According to HSE06, GdB3O6 (gadolinium metaborate) in C2/m, no. 12 has a theoretical electronic band gap of 7.35 eV.

At the HSE06 level, AgCdGa6Te10 in C2, no. 5 shows a theoretical electronic band gap of 1.71 eV.

At the HSE06 level, SrLaMgTaO6 in Pc, no. 7 shows a theoretical electronic band gap of 5.89 eV.

At the HSE06 level, PtS (platinum(II) sulfide) in P42/m, no. 84 shows a theoretical electronic band gap of 1.25 eV. In the lab, PtS (tetragonal, B17, P42/mmc) shows a band gap of 0.64 eV (polycrystal, thermal gap, p-type).

At the r²SCAN level, Ba4Pt9Au3 in R-3m, no. 166 shows a theoretical electronic band gap of 0.00 eV.

According to r²SCAN, TiVN2 in R-3m, no. 166 has a theoretical electronic band gap of 0.00 eV.

According to HSE06, NaCl-type potassium iodide has a theoretical electronic band gap of 5.03 eV. When it is measured, the band gap is 6.3 eV (direct).

At the evGW0 level, AlN (aluminum nitride) in F-43m, no. 216 shows a theoretical electronic band gap of 5.52 eV. Measurements on it find a band gap of 5.4 eV (zincblende, indirect).

At the HSE06 level, Ag6Sn7Ge3P12 in R3 shows a theoretical electronic band gap of 0.76 eV.

At the HSE06 level, SnAs2 in C2/m, no. 12 (remark: without spin-orbit coupling) shows a theoretical electronic band gap of 0.08 eV.

According to HSE06, Ru8Ga4Sn9 in C2/c, no. 15 has a theoretical electronic band gap of 0.22 eV.

At the r²SCAN level, La2TaNbO8 in Cm shows a theoretical electronic band gap of 3.50 eV.

At the r²SCAN level, Th2FeB10 in Pbam, no. 55 shows a theoretical electronic band gap of 0.00 eV.

At the DD-r2SCANH with spin-orbit coupling level, MgGaF3 in R3m shows a theoretical electronic band gap of 6.13 eV.

According to DD-RSH-CAM with spin-orbit coupling, RbSb3Se5 in P21/c, no. 14 has a theoretical electronic band gap of 1.81 eV.

According to HSE06, Na2AgAlAs2 in Ibam, no. 72 has a theoretical electronic band gap of 1.10 eV.

According to HSE06, MgGeTe2 in R-3m, no. 166 has a theoretical electronic band gap of 0.63 eV.

At the HSE06 level, Th3N4 (thorium(IV) nitride) in I-43d, no. 220 shows a theoretical electronic band gap of 2.71 eV. When Th3N4 (R-3m) is measured, the band gap is 1.7 eV.

At the r2SCAN+rVV10 level, MgSbSiF9 in R3c, no. 161 shows a theoretical electronic band gap of 6.04 eV.

At the HSE06 level, CaCdS2 in R-3m, no. 166 shows a theoretical electronic band gap of 3.46 eV.

At the HSE06 level, Dy2S3 (dysprosium(III) sulfide) in R-3c, no. 167 (remark: 4f levels left out) shows a theoretical electronic band gap of 3.41 eV. When Dy2S3 (Th3P4 type, I-43d) is measured, the optical gap is 3.0 eV (approximate absorption edge, composition near Dy2S3).

According to HSE06, Cu2ZnSnTe2Se2 in C2, no. 5 has a theoretical electronic band gap of 0.60 eV.

According to r²SCAN, Zr2C (dizirconium carbide) in P42/mnm, no. 136 has a theoretical electronic band gap of 0.00 eV.

At the HSE06 level, SrTa2N4 in P21/c, no. 14 shows a theoretical electronic band gap of 3.95 eV.